Computed values

With WC, we obtain for MnGa2O4 (Fd-3m) (remark: not the ground state) an electron effective mass m* of 0.16 m0.

Calculations on InGaP2 (Pmn21) with DFT-PBEsol yield an electron effective mass m* of 0.08 m0. In the lab, InGaP2 (alloy, F-43m) shows an electron mass of 0.092 m_e (film, optically detected cyclotron resonance).